{"compound": "Pd5SnP", "space_group": "P4/mmm, #123", "method": "WC", "volume [Å³ per atom]": 15.4}
{"compound": "Zn2HgN6F6", "space_group": "C2/m, #12", "method": "r2SCAN+rVV10", "volume [Å³ per atom]": 14.5}
{"compound": "CoRu5Sn6", "space_group": "C2/m, #12", "method": "HSE06", "remark": "doubtful", "volume [Å³ per atom]": 19.3}
{"compound": "NaHg2GaO4", "space_group": "I-42m", "method": "MACE-MPA-0 (machine-learned potential)", "volume [Å³ per atom]": 16.1}
{"compound": "Ni5BiIn9", "space_group": "P31m, #157", "method": "HSE12s", "volume [Å³ per atom]": 19.9}
{"compound": "Co3Ga", "space_group": "Pm-3m, #221", "method": "PBEsol", "volume [Å³ per atom]": 11.0}
{"compound": "Ni8Ag", "space_group": "I4/mmm", "method": "MACE-MPA-0 (machine-learned potential)", "volume [Å³ per atom]": 11.7}
{"compound": "HfS3", "space_group": "P21/m, #11", "system": "+0.5% [010] uniaxial strain", "method": "r2SCAN+D3(BJ)", "volume [Å³ per atom]": 20.3}
{"compound": "La4NbAs2Te", "space_group": "P2/m, #10", "method": "PBEsol", "volume [Å³ per atom]": 29.4}
{"compound": "LuOI", "space_group": "P4/nmm, #129", "method": "rVV10", "volume [Å³ per atom]": 23.2, "expt.": "volume = 22.80 Å³/atom (293 K, diffraction)"}
{"compound": "Mg2NiO4", "space_group": "Cmmm", "method": "r2SCAN", "volume [Å³ per atom]": 9.9}
{"compound": "Bi2GeN", "space_group": "P63/mmc, #194", "method": "OFR2", "volume [Å³ per atom]": 20.9}